First-principles data

At the BEEF-vdW level, In3La2YGa3 (Amm2) shows a cell volume per atom of 25.6 Å3/atom. According to hybrid DFT (HSE06), InZn2Rh8Sc4Ge (#12) has a cell volume per atom of 15.1 Å3/atom. At the DFT (PBEsol) level, Ti3TlC (Pm-3m) shows a cell volume per atom of 14.9 Å3/atom. At the DFT (r2SCAN) level, WMo3Sr2S12 (#5) shows a cell volume per atom of 23.7 Å3/atom. According to EAM (force field), D03-ordered CoFe3 has a cell volume per atom of 11.6 Å3/atom. According to BEEF-vdW, Al4CoRu3 (#69) has a cell volume per atom of 13.2 Å3/atom. According to PET-MAD-S 1.6+D3(BJ) (machine-learned potential), NaGaPH (Cmc21) has a cell volume per atom of 16.7 Å3/atom. At the PET-OMat-S (machine-learned potential) level, MnCoS3 (#11) shows a cell volume per atom of 15.5 Å3/atom. According to DFT (r2SCAN), Co4Ru2Ni2Si3Ge (#6) has a cell volume per atom of 11.5 Å3/atom. At the DFT (PBEsol) level, Si7C (#121) shows a cell volume per atom of 17.0 Å3/atom. Experiment gives ZnS (R3m) a volume of 19.85 Å³/atom (15-layer polytype, diffraction). According to PET-MAD-S 1.6 (machine-learned potential), 15R-ZnS has a cell volume per atom of 19.6 Å3/atom. According to DFT (r2SCAN), NbTa2VC4 (#160) has a cell volume per atom of 10.6 Å3/atom. According to SevenNet-l3i5 (machine-learned potential), HgCd2Te3 (#44) has a cell volume per atom of 36.6 Å3/atom. At the DFT (PBEsol) level, IrMg2Si2 (#127) shows a cell volume per atom of 16.0 Å3/atom. At the EAM (force field) level, Ag2Al (P4/nmm) shows a cell volume per atom of 16.8 Å3/atom. According to vdW-DF-cx, AuTi2 (#139) has a cell volume per atom of 16.6 Å3/atom. According to rigid-ion Morse (force field), SnTiSrBaO6 (#216) has a cell volume per atom of 13.1 Å3/atom. When SnCaO3 (Pm-3m) is measured, the volume is 10.97 Å³/atom (diffraction). According to DFT (PBEsol), post-perovskite SnCaO3 has a cell volume per atom of 12.1 Å3/atom. At the DFT (r2SCAN) level, Ga3Mn2Ti (#65) (remark: doubtful) shows a cell volume per atom of 14.6 Å3/atom. According to PET-OMat-S (machine-learned potential), Y3NpSb4 (Pm-3m) has a cell volume per atom of 30.1 Å3/atom. According to DFT (PBEsol), Ti6V2FePt3N3 (C2/m) (remark: doubtful: it relaxed to a cell whose proportions differ from the given one's by over 8%) has a cell volume per atom of 12.6 Å3/atom. Experiment gives KAs (P212121) a volume of 31.13 Å³/atom (293 K, diffraction). At the r2SCAN+D3(BJ) level, KAs (P212121) shows a cell volume per atom of 30.2 Å3/atom. At the DFT (r2SCAN) level, ordered Cd0.5Zn0.5S (#33) shows a cell volume per atom of 22.3 Å3/atom. At the DFT (r2SCAN) level, Sr5O4 (#87) shows a cell volume per atom of 20.2 Å3/atom.